Crystal; Space group; Case; Method; Volume [A^3/atom]; lab value
cesium heptafluorotungstate(VI); R3m; -; GGA-PBE; 35; -
TiCrGe; P-62m; -; GGA-PBE; 15; -
RhNbO4; Imma; -; r²SCAN; 11; -
Rb2PbPdF6; Fm-3m; -; r²SCAN; 19; -
Cu2PO4; I-42m; -; r²SCAN; 12; -
NaCr2F6; P-31c; -; GGA-PBE; 12; -
Na2CrF4; P21/c; -; r²SCAN; 13; volume = 12.92 Å³/atom (diffraction)
SrCaPb; Pnma; -; r²SCAN+rVV10; 35; volume = 35.84 Å³/atom (diffraction)
Hg10Te9; P3m1; -; r²SCAN; 36; -
TlNiCl3; P63/mmc; -; r²SCAN+rVV10; 22; -
CaEuTe2; Pnma; -; GGA-PBE; 34; -
Na2LiAlF6; Fm-3m; -; PBE0; 11; Na2LiAlF6 (P21/c): volume = 10.63 Å³/atom (293 K, diffraction)
Ta5Zn18; I4mm; -; r²SCAN; 15; -
bismuth oxyselenide; I4/mmm; -; GGA-PBE; 19; volume = 18.49 Å³/atom (diffraction)
vanadium dioxide; Cm; -; r²SCAN+U; 10; VO2 (P21/c): volume = 9.84 Å³/atom (diffraction)
pyrite-type titania; Pa-3; -; r²SCAN; 10; TiO2 (P42/mnm): volume = 10.41 Å³/atom (diffraction)
OH3Br; R3m; -; GGA-PBE; 17; -
ZnOs2O6; P42/mnm; -; r²SCAN; 11; -
MgMnF4; P21/c; -; r²SCAN+U+rVV10; 12; -
Ca5Au4; P21/c; -; r²SCAN; 26; volume = 26.10 Å³/atom (diffraction)
ZnSiSb2; I-42d; -; r²SCAN+rVV10; 27; -
iron(II) chloride; Cmc21; -; r²SCAN+U; 23; FeCl2 (R-3m): volume = 21.91 Å³/atom (diffraction)
Ga2SiSe; I-42d; -; GGA-PBE; 24; -
SrBiO2Cl; P21/m; no spin; r²SCAN+rVV10; 21; -